BaRuO2S in P4/mmm was studied in GGA-PBEsol, where its DOS within ~0.2 eV of EF equals 0.755 states/eV per atom and its spin polarization near EF equals 9.50 %.
nickel monosulfide in P63/mmc (on the lattice of NiSe) was studied in LDA, where its DOS within ~0.2 eV of EF equals 0.846 states/eV per atom, its Fermi velocity averaged over the Fermi surface equals 3.403 10⁵ m/s and its highest spin magnetic moment among all atomic sites equals 0.000 μ_B. Experiment gives unstrained NiS (P63/mmc) an ordered moment of 1.66 μB (for Ni, 4.2 K, neutron powder diffraction).
W4MoN5 in P-6m2 (-1% uniaxial strain along [0001]) was studied in SCAN, where its DOS within ~0.2 eV of EF equals 0.522 states/eV per atom.
NbTaMo2 in Fm-3m (-3% biaxial strain in the (001) plane, other dimensions held) was studied in optB86b-vdW, where its DOS within ~0.2 eV of EF equals 0.547 states/eV per atom.